Computed values

Calculations on Li2CdGeS4 (Pmn21) with optB88-vdW yield a ΔHf of -0.9 eV per atom.
Calculations on Zr2Ga (I4/mcm, #140) with PBE+D3 yield a magnetization M of 0.0 μB per atom.
Calculations on B20 cobalt monosilicide (P213, #198) with BEEF-vdW yield a C33 of 366 GPa, a C44 of 119 GPa and a C66 of 119 GPa. As measured, it has a C44 of 115.9 GPa (single crystal, 300 K).
With HSE06, we obtain for CdSiP2 (cadmium silicon phosphide) (I-42d, #122) a cell volume per atom of 21 A^3/atom.